Compound; Symmetry; Case; Theory; Remark; Result; lab value
InAlN2; P3m1; at 10 GPa; TASK; -; computed lowest direct bandgap 2.054 eV; Al0.5In0.5N (alloy, wurtzite, P63mc): optical gap 2.56 eV (film, sputtered on sapphire, degenerate n-type 10^20-10^21 cm-3, Burstein-Moss shifted)
AsMnTe3; C2/m; -; rev-vdW-DF2; -; enthalpy of formation -0.03 eV per atom; -
AgAu2In3 intermetallic; P3m1; -; PET-OMat-S (machine-learned potential); doubtful: it relaxed to a cell whose proportions differ from the given one's by over 8%; "elastic tensor component C11 36.65 GPa; elastic tensor component C12 36.19 GPa; elastic tensor component C13 54.02 GPa; elastic tensor component C33 100.8 GPa; elastic tensor component C44 -13.69 GPa"; -
SiSn; P3m1; -1.5% biaxial strain in (0001), no Poisson relaxation; PBE; -; "average nearest-neighbor distance 2.533 angstrom; shortest bond length from Sn to its first coordination sphere 2.595 angstrom; longest center-to-vertex distance in the Sn coordination polyhedron 2.860 angstrom"; -
SnGeSi8; R3m; +0.75% biaxial strain in the (0001) plane; HSE06; doubtful: the step to a band edge, which was taken from another method's bands, may not hold here; computed E_gap 0.66 eV; -
TiOSe; F-43m; -; PBE; -; enthalpy of formation -1.05 eV per atom; -
LaAlO3; P3m1; -; HSE06; -; computed lowest direct bandgap 4.234 eV; LaAlO3 (R-3c): band gap 5.6 eV (single crystal, optical measurement)
Na4VF7 (sodium vanadium fluoride); P1; -; r²SCAN; -; maximum site-projected spin moment 1.860 Bohr magnetons; -